{"formula": "trechmannite (AgAsS₂)", "xc": "r²SCANh", "volume [Å³/atom]": 22.1, "lab value": "volume = 21.44 Å³/atom (diffraction)"}
{"formula": "K₂Pt₂Bi", "sg": "Immm", "xc": "DFT-r2SCAN", "volume [Å³/atom]": 27.7}
{"formula": "Fe2(NH3)2O3", "sg": "R32", "xc": "DFT-r2SCAN", "volume [Å³/atom]": 9.7}
{"formula": "SbSBr", "sg": "Pmmn", "xc": "r²SCAN+D4", "volume [Å³/atom]": 28.9, "lab value": "SbSBr (Pnma): volume = 26.18 Å³/atom (diffraction)"}
{"formula": "hafnium oxide", "sg": "I4/m", "xc": "DFT-r2SCAN", "volume [Å³/atom]": 15.8, "lab value": "HfO2 (P21/c): volume = 11.53 Å³/atom (diffraction)"}
{"formula": "gadolinium monotelluride", "sg": "P6̄m2", "xc": "DFT-r2SCAN", "volume [Å³/atom]": 30.5}
{"formula": "Ta₆Fe₇", "sg": "R3̄m", "xc": "DFT-PBE", "volume [Å³/atom]": 14.1}
{"formula": "Li3OCl", "sg": "Pm-3m", "xc": "DFT-HSE06", "volume [Å³/atom]": 11.4}
{"formula": "cadmium indium telluride", "sg": "R3̄m", "xc": "r²SCAN+rVV10", "volume [Å³/atom]": 34.9, "lab value": "CdIn2Te4 (I-4): volume = 34.10 Å³/atom (diffraction)"}
{"formula": "BaThBr₆", "sg": "R3̄", "xc": "r²SCAN+rVV10", "volume [Å³/atom]": 38.5}
{"formula": "AuTeI", "sg": "P21/c", "xc": "r²SCAN+D3", "volume [Å³/atom]": 33.0, "lab value": "volume = 32.36 Å³/atom (diffraction)"}
{"formula": "Mg2SiS4", "sg": "I-42m", "xc": "r²SCAN+rVV10", "volume [Å³/atom]": 23.0}